DFT results

Formula & Space group & System & Theory & Remark & Result & observed \\
\hline
MgTiV(PO$_4$)$_3$ & R3c & - & r²SCAN+U & - & shear modulus of elasticity 60 GPa; Young's modulus 157 GPa & - \\
Li$_2$CaSiS$_4$ & I$\bar{4}$2m & - & TASK & - & theoretical TASK lowest direct band gap minus fundamental band gap 0.00 eV & - \\
CaAlTaO5 & C2/c & (20-1) surface & r2SCAN & - & surface energy 1.18 J/m² & - \\
L12 TiIr$_3$ & - & (211) surface plane & r2SCAN & - & electron work function 4.65 eV & - \\
BaZn$_2$O$_3$ & Cmc2$_1$ & - & r2SCAN & - & crystal density 5.87 g/cm³; ΔE vs. competing phases 8 meV/atom; E$_{coh}$ 4.30 eV/atom & - \\
BaNi$_2$Si$_2$ & Cmcm & - & r2SCAN & - & volume per atom 19.7 Å³ per atom & volume = 19.70 Å³/atom (diffraction) \\
SrDy$_2$O$_4$ & Fd$\bar{3}$m & - & r2SCAN & - & bulk elastic modulus 120 GPa & - \\
Li$_5$Mg$_2$Ag$_5$ & C2/m & (40$\bar{1}$) surface plane & r2SCAN & perhaps lowered by a distortion & surface energy 0.73 J/m² & - \\
ErNiRh$_2$B & P4/mmm & - & r²SCAN, Reuss's bound at 300 K & - & bulk modulus (Reuss bound) at 300 K calculated with r²SCAN 184.7 GPa & - \\
BaBiO(BO$_3$) & Pnma & (100) surface plane & r2SCAN & - & surface energy 0.42 J/m² & - \\
Zn$_4$OTe$_3$ & P$\bar{4}$3m & start: HSE06 & G0W0@HSE06 & - & min. E$_g$^dir (G0W0, HSE06 start) 0.83 eV; G0W0 offset of the lowest direct gap above the band gap (HSE06 starting point) 0.00 eV & - \\
Bi3TaO7 & P-1 & - & r²SCAN+rVV10 & - & volume per atom 15.7 Å³ per atom & - \\